Simulation summary

Al₃In₃P₃Sb₂As (space group #39) was studied in r2SCAN, where its energy relative to the Pmm2 order equals -11.22 meV/atom.
Sn₂PbSrO₆ (space group #38) was studied in PBE, where its volume equals 14.0 Å³ per atom.
YLaO₃ (space group #164) was studied in PET-OMAD-S (machine-learned potential) (remark: doubtful: it relaxed to a cell whose proportions differ from the given one's by over 8%), where its volume equals 15.2 Å³ per atom.
InMgMn₆C₂ (space group #225) (FM state) was studied in MS2, where its density of states within about 0.2 eV of the Fermi level equals 0.518 states/eV per atom, its spin polarisation near the Fermi level equals -27.28 % and its largest spin moment on one atom equals 3.153 μB.
ordered Cd₀.₅Zn₀.₅Te (space group #8) (biaxial ε∥ = -1.5%, (001) plane) was studied in GLLB-SC, where its hole mass (harmonic mean over directions) equals 0.229 m_e.
Within PBE, YZrFe2Co2 (space group Imm2) is found to have a volume of 14.9 Å³ per atom.
cubic perovskite ZrSrO₃ was studied in HSE06@PBE, where its calculated band gap equals 5.21 eV.
CdCu₂GeO₄ (space group #107) was studied in r2SCAN, where its density of states within about 0.2 eV of the Fermi level equals 0.368 states/eV per atom.
Within revTPSS, NbHfPb₂O₆ (space group #225) is found to have a density of states within about 0.4 eV of the Fermi level of 0.378 states/eV per atom.
Ni2Pd (space group P-6m2) was studied in EAM (force field), where its bulk modulus equals 137 GPa.
HfRuWN3 (space group I4mm) was studied in PET-OMat-S (machine-learned potential), where its volume equals 10.9 Å³ per atom.
As measured, InNi2 (P63/mmc) at ambient pressure has a volume of 13.56 Å³/atom (diffraction). hexagonal InNi₂ (at p = 6 GPa) was studied in AM05, where its volume equals 13.2 Å³ per atom.
AlNiMo₃Nb₃ (space group #25) was studied in vdW-DF-C09, where its density of states within about 0.2 eV of the Fermi level equals 1.236 states/eV per atom.
Al₄CuNi₃ (space group #166) (biaxial ε∥ = -2%, (0001) plane) was studied in SevenNet-l3i5 (machine-learned potential), where its volume equals 12.0 Å³ per atom.
Within r²SCAN+D4, ordered AlSe₀.₅S₀.₅ (space group #187) (biaxial ε∥ = +0.8%, (0001) plane) is found to have an energy relative to the unstrained cell of 1.207 meV/atom and a mean in-plane stress, positive in tension of 1.042 GPa.
Cu₃Co₂ (space group #166) was studied in PBEsol, where its volume equals 10.9 Å³ per atom.
Within MACE-MPA-0 (machine-learned potential), HfAl₂SrO₆ (space group #123) is found to have a volume of 10.3 Å³ per atom.
Within r2SCAN, Cd₂C (space group #225) is found to have a Poisson's ratio (Hill average) of 0.324, a longitudinal speed of sound in a polycrystal of 4.348 km/s, a transverse speed of sound in a polycrystal of 2.218 km/s and an elastic Debye temperature of 289.8 K.
Within HSE06@PBE, Li4Cl3Br (space group Cmmm) (-1% uniaxial strain along [100]) is found to have a calculated smallest direct gap of 6.623 eV.
Within PBEsol, GeHfO3 (space group Pm-3m) (on the lattice of GeTiO3) is found to have a calculated band gap of 1.78 eV.
In the lab, NiCO3 (R-3c) shows an ordered moment of 1.9 μB (for Ni, at 4.5 K, by neutron diffraction, on a powder). Within revTPSS, calcite-type NiCO₃ is found to have a largest spin moment on one atom of 1.603 μB.
Ge2BiSb3Te8 (space group C222) was studied in PBE+rVV10L (remark: doubtful: it includes the strain energy of another functional's geometry), where its formation energy equals -0.01 eV per atom.
Ru₃GdSi₂ (space group #191) was studied in MACE-MPA-0 (machine-learned potential), where its volume equals 16.5 Å³ per atom.
Within PBE, NiCuSe2S2 (space group P2/m) is found to have a volume of 17.8 Å³ per atom.